Computed values

- tetragonal MoRu₃Ge₂ (space group P4/mmm): PBEsol volume 13.7 Å³ per atom
- rhombohedral LuLiSSe (space group R3̄m): r²SCAN+D4 volume 21.1 Å³ per atom
- cubic LaYInCd (space group F4̄3m): r2SCAN volume 28.6 Å³ per atom
- rhombohedral Ge₃Te₄ (space group R3̄m): r²SCAN+rVV10 volume 27.4 Å³ per atom
- hexagonal NaCuS (space group P6₃/mmc): r2SCAN volume 17.6 Å³ per atom
- β-MoGe2 (space group I4/mmm), -1.2% uniaxial strain along [100]: rSCAN volume 15.0 Å³ per atom [lab value: unstrained MoGe2 (Pnma): volume 15.65 Å³/atom (diffraction)]
- rhombohedral InGa₃PAs₃ (space group R3m), +1% uniaxial strain along [1-100]: r2SCAN volume 23.6 Å³ per atom
- orthorhombic BeHg₂O₃ (space group Imm2): r2SCAN volume 13.0 Å³ per atom